First-principles data

AlB2 in P6/mmm, +3.6% shear strain between [11-20] and [1-100]; HSE06 hybrid DFT; calculated band gap 0.0 eV
Ir₂UGe₂ in I4/mmm; HSE06 hybrid DFT (remark: not the ground state); net moment 0.6 μB per atom
La2Rh3Cd in R-3m; r²SCAN+D3(BJ)-ATM; volume 20 Å³ per atom
Bi2O2Se in I4/mmm; OFR2; hole mass (harmonic mean over directions) 0.518 m_e [lab value: hole mass = 2.41 m_e (single crystal, longitudinal, ARPES)]
SrP₂PtO₆ in R-3m; DFT (PBEsol); onset of strong absorption (10 per μm) 4.032 eV
Pb2ScBiO6 in R-3, +0.75% uniaxial strain along [0001]; mBJ; calculated band gap 2.1 eV
Mn₄YBaP₄ in P4/mmm, at a pressure of 3 GPa; MACE-MPA-0 (machine-learned potential); elastic constant C44 64.21 GPa; Poisson's ratio (Hill average) 0.281; longitudinal speed of sound in a polycrystal 5.650 km/s; transverse speed of sound in a polycrystal 3.118 km/s; elastic Debye temperature 409.0 K
Ta2VMo5 in I4/mmm; MS-PBEl; volume 16 Å³ per atom